First-principles data

- Au3Cu2 (#139), (110) surface, t_film = 4.0 Å: WC (remark: doubtful) density of states within about 0.2 eV of the Fermi energy 0.332 states/eV per atom
- KMgCuS2 (#13), neutral Cu_Mg, 40-atom host supercell: RS-DDH (remark: doubtful) calculated widest gap in the density of states around EF 2.148 eV
- ordered Mg0.5Cd0.5S0.75Se0.25 (#156), I_S (site 2 of 3), 1 in every 12 substituted: r²SCAN a-axis length 4.191 Å, length of lattice vector c 13.62 Å, mean dopant–neighbour distance over the 4 closest atoms 2.980 Å, volumetric strain based on volume per atom 4.138 %
- 4Hc-TaSe2 (P63mc), I substituting for Se (site 2 of 4), 1 in 24: HISS density of states within about 0.4 eV of the Fermi energy 0.522 states/eV per atom
- Fe5Ni6Si (#12), neutral V_Ni (next to 7 Fe, 4 Ni and 1 Si), 24-atom host supercell, chemical potentials taken from the elemental phases: PET-OMat-S (machine-learned potential) ΔEf 1.82 eV
- ordered Mg0.25Zn0.75S0.875Se0.125 (#8), neutral V_Mg (site 1 of 2), 32-atom host supercell, chemical potentials taken from the elemental phases: r²SCAN ΔEf 5.94 eV
- FeCo2Pt5Ni2 (#123), (110) surface, t_film = 3.8 Å: GGA-PBEsol density of states within about 0.2 eV of the Fermi energy 1.390 states/eV per atom, spin polarization P close to the Fermi level -54.14 %, largest local magnetic moment (spin contribution) 3.129 Bohr magnetons
- La4YAu5 (P4/mmm), (110) surface, 10.4 Å film: GGA-PBEsol density of states within about 0.2 eV of the Fermi energy 0.921 states/eV per atom
- silver(III) oxide (#43), Ir_Ag, 1 in every 12 substituted: HSE (remark: doubtful: it relaxed to a cell whose proportions differ from the given one's by over 8%) substitution energy E_sub -1.87 eV
- In4Cu4Bi3Sb (P-43m): BEEF-vdW (remark: doubtful: it includes the strain energy of another functional's geometry) ΔEf 0.11 eV per atom
- Au3In3BiSb2 (P3m1), (11-20) surface, 9.3 Å film: MS-B86bl work function Φ 4.16 eV
- CaTiGe2O7 (#5), P_O (site 2 of 4), 1 in every 21 substituted: r²SCAN a-axis length 6.894 Å, b 8.532 Å, length of lattice vector c 4.903 Å, mean shortest interatomic distance from the doping site 2.176 Å, volumetric strain based on volume per atom 4.301 %
- RuCo2Ni3Al6 (#25): GGA-PBEsol density of states within about 0.4 eV of the Fermi energy 0.460 states/eV per atom, spin polarization P close to the Fermi level 0.45 %
- YNiGa2 (Cmcm): r²SCAN a-axis length 4.073 Å, b 10.14 Å, length of lattice vector c 6.626 Å, density ρ 6.966 g/cm³, average distance from each atom to its closest neighbor 2.563 Å, shortest interatomic distance d_min 2.468 Å; vs experiment: a = 4.131, b = 10.05, c = 6.62 Å (diffraction, on the paper's own axes)
- ferrous pseudobrookite (iron dititanate), (001) surface, t_film = 15.0 Å: HSE average distance from each atom to its closest neighbor 1.851 Å, vertical distance between the film's topmost and bottommost nuclei 14.13 Å, shortest interatomic distance d_min 1.677 Å
- MnFe3Ni2 (#12), (001) surface, t_film = 5.2 Å: GGA-PBEsol density of states within about 0.2 eV of the Fermi energy 0.935 states/eV per atom, spin polarization P close to the Fermi level -43.89 %, largest local magnetic moment (spin contribution) 3.501 Bohr magnetons
- ordered Cd0.5Hg0.25Zn0.25Te (#160), Ga_Hg, 1 in every 4 substituted: PET-OMAD-S (machine-learned potential) substitution energy E_sub -0.13 eV
- BaMgSiS4 (P21/m), Sb substituting for Mg, 1 in 4: HSE substitution energy E_sub 4.00 eV
- Ag10Au2AlSn3 (#25), closely spaced dopants: GGA-PBEsol density of states within about 0.4 eV of the Fermi energy 0.278 states/eV per atom, energy change ΔE on forming the pair from isolated defects 0.108 eV
- Sr2Ag2ZrS5 (#12), (010) surface, t_film = 5.8 Å: optB88-vdW VBM depth below vacuum 4.82 eV
- K2AgVS4 (C2/c), neutral K-on-Ag antisite, 32-atom cell, from the pure elements: r2SCAN+SOC (remark: doubtful: it includes the strain energy of another functional's geometry) ΔEf -1.30 eV
- Y4SiAs2Se (#119), (100) surface, t_film = 5.7 Å: SOGGA work function Φ 3.74 eV
- KLiZnTe2 (#12): GGA-PBEsol lowest optical phonon frequency at Γ (imaginary shown as negative) 28.54 1/cm
- Ga2NP (#115), neutral V_P, 32-atom host supercell, chemical potentials taken from the elemental phases: GGA-PBEsol ΔEf 2.24 eV
- Hf2TiMo9 (Immm): PET-MAD-S 1.6 (machine-learned potential) transverse sound velocity vt of the polycrystalline aggregate 2.821 km/s, Debye temperature (elastic) 368.3 K
- ordered Cs0.6Rb0.4I (#12): HSE shortest interatomic distance d_min 3.757 Å
- BaCoO2 (#152), (10-10) surface, t_film = 11.5 Å: GGA-PBEsol surface energy γ 0.77 J/m2
- Pt3Cu4 (R3m), (11-20) surface, 5.3 Å film: GGA-PBEsol work function Φ 4.99 eV
- TaNb2MoS8 (Pmm2), neutral Mo-on-Nb antisite (site 2 of 2), 24-atom cell, from the pure elements: OFR2 (remark: doubtful: it includes the strain energy of another functional's geometry) ΔEf 0.62 eV
- La6C2N (C2/m), (010) surface, 3.6 Å film: vdW-DF-C09 density of states within about 0.2 eV of the Fermi energy 1.368 states/eV per atom
- Ag5Cu4 (#146), Li_Ag (site 1 of 3), 1 in every 20 substituted: r²SCAN a-axis length 4.807 Å, length of lattice vector c 19.89 Å, mean dopant–neighbour distance over the 12 closest atoms 2.732 Å, volumetric strain based on volume per atom -0.706 %
- Nb3Se4 (#176), Rh_Nb, 1 in every 12 substituted: HSE substitution energy E_sub 1.71 eV